Formula; Space group; System; Method; Remark; Result; experiment
AlB2-type titanium diboride; -; -; PET-MAD-S 1.6 (machine-learned potential); without LO-TO splitting; ω_max(Γ) 808 cm-1; -
Al2InSb3; I-4m2, tetragonal; -; DFT (PBEsol); -; "cell parameter a 4.453 Å; cell parameter along the c axis 18.75 Å; calculated density 4.770 g/cm³; average nearest-neighbor distance 2.700 Å"; -
AuGeSc; P63mc, hexagonal; -; DFT (PBEsol); -; mean atomic volume 18.2 Å³/atom; volume = 18.34 Å³/atom (diffraction)
CuAu-ordered GaAlAs2; P-4m2; -1.2% uniaxial strain along [001]; GW (G0W0@PBE); -; computed E_g 1.75 eV; -
ordered In0.25Ga0.5Al0.25As; P-4m2, tetragonal; -; DFT (PBEsol); -; "transverse sound velocity v_t of the polycrystalline aggregate 2.715 km s⁻¹; Debye temperature from elastic wave velocities 311.4 K"; -
GaN3Sc2; I4/mmm, tetragonal; -; rev-vdW-DF2; -; reciprocal of the direction-averaged inverse hole effective mass 0.347 m₀; -
AuGa2; Fm-3m; on the lattice of PtGa2; DFT (r2SCAN); -; Debye temperature from elastic wave velocities 170.2 K; unstrained AuGa2 (fluorite, Fm-3m): Debye temperature = 196 K
ZnSiN2; R-3m; -1.5% uniaxial strain along [1-100]; PBEsol on HSE06 bands + SOC; -; "directionally averaged electron mobility at 300 K 137.9 cm2/V·s; electron mobility μ_e in the loading direction at T = 300 K 119.7 cm2/V·s; μ_n (⊥ stress, avg., 300 K) 147.0 cm2/V·s"; -
LiZnN; F-43m; -; DFT (PBEsol); -; "lowest ω_opt(Γ) (< 0 if imaginary) 343.9 cm-1; mean κ_lat (T = 300 K) 15.57 W/m·K; isotropic average of the lattice thermal conductivity tensor at 300 K in the absence of isotopic disorder 18.60 W/m·K"; -
zirconium (Zr); Fm-3m, cubic; -; DFT-LDA; -; "D(E) averaged from about 0.2 eV below to about 0.2 eV above E_F 1.366 states/eV per atom; average band velocity magnitude at E_F 5.320 10⁵ m/s"; -
zinc-blende ZnSe; -; -; DFT (PBE); -; mean atomic volume 23.5 Å³/atom; volume = 22.55 Å³/atom (diffraction)
As2GaIn2Sb; I-4m2, tetragonal; -; PET-OMat-S (machine-learned potential); -; "C44 30.55 GPa; ν (Hill average) 0.287; theoretical Vickers hardness (H_v, empirical model) 3.503 GPa; speed of sound (longitudinal, polycrystalline) 3.828 km s⁻¹; transverse sound velocity v_t of the polycrystalline aggregate 2.091 km s⁻¹; Debye temperature from elastic wave velocities 224.0 K"; -
anti-rutile dititanium nitride; -; uniaxial strain ∥ [110]: +0.8%; DFT (PBEsol); -; room-temperature resistivity 21.8 μΩ-cm; -
GaBP2; P3m1; -; DFT (PBEsol); -; computed direct band gap 0.999 eV; -
Ti2HfCN2; I4mm; -; DFT (PBEsol); -; room-temperature resistivity 18.3 μΩ-cm; -
NiSiTi; F-43m, cubic; -; PET-OMat-S (machine-learned potential); doubtful; "mean κ_lat (T = 300 K) 31.24 W/m·K; isotropic average of the lattice thermal conductivity tensor at 300 K in the absence of isotopic disorder 35.54 W/m·K"; -
A7 antimony; -; under biaxial strain of +2% in the (10-10) plane; DFT (PBE); doubtful; "D(E) averaged from about 0.2 eV below to about 0.2 eV above E_F 0.088 states/eV per atom; unscreened plasma energy averaged over polarisation directions 1.914 eV; ⟨ρλ⟩ (orientational average) 109.6 10⁻¹⁶ Ω m²"; -
AlGaInN3; P3m1, trigonal; -; RPBE; -; electron effective mass m* 0.15 m₀; -
tin(II) telluride (SnTe); R3m, rhombohedral; -; DFT (PBE); -; mean atomic volume 33.7 Å³/atom; SnTe (Fm-3m): volume = 31.55 Å³/atom (diffraction)
CdZnSSe; P3m1; -; DFT (PBEsol); -; mean atomic volume 23.6 Å³/atom; -
LuAuGe; P63mc; -; DFT (r2SCAN); -; mean atomic volume 19.9 Å³/atom; volume = 19.68 Å³/atom (diffraction)
zinc-blende gallium(III) arsenide; -; -; HSE06@PBE; -; computed direct band gap 1.128 eV; band gap = 1.43 eV (zincblende)
zinc-blende ZnS; -; uniaxial strain ∥ [111]: -2.4%; DFT (PBEsol); without LO-TO splitting; ω_max(Γ) 290 cm-1; unstrained ZnS (F-43m): highest zone-centre phonon = 276.9 cm⁻¹ (inelastic neutron scattering at room temperature)
AsAuCa; F-43m, cubic; -; PET-OMAD-S (machine-learned potential); -; "isotropic shear modulus μ (Hill approximation) 15.77 GPa; Hill Young's modulus E_H 43.88 GPa; C11 88.28 GPa; C12 57.20 GPa; C44 15.92 GPa; ν (Hill average) 0.392"; -